Calculated properties

SiZrCN (P4/mmm) / PBE / density of states within about 0.2 eV of the Fermi level: 0.164 states/eV per atom / mean Fermi velocity: 10.74 10⁵ m/s / shear modulus (Hill average): 149.8 GPa / Young's modulus (Hill average): 362.1 GPa / elastic constant C11: 576.0 GPa / elastic constant C12: 62.71 GPa
SnTa6Ge (Pm-3), +1.5% (001) biaxial strain / PET-OMat-S (machine-learned potential) / volume: 18 Å³ per atom
GaS (gallium(II) sulfide), two-dimensional crystal / RPBE / hole mass (harmonic mean over directions): 3.132 m_e
AsF5 (arsenic pentafluoride) (I4/m) / HSE06@PBE / theoretical smallest direct gap: 5.906 eV
Ga4Te2SeS (P3m1) / LDA / volume: 26 Å³ per atom
ZrAl2CaO6 (P4/mmm) / PBE / formation energy: -2.9 eV per atom
wurtzite zinc sulfide / PBE / volume: 20 Å³ per atom [measured: volume 19.81 Å³/atom (diffraction)]
Ti2ZrBa3O9 (Cmmm) / PBEsol / theoretical smallest direct gap: 2.113 eV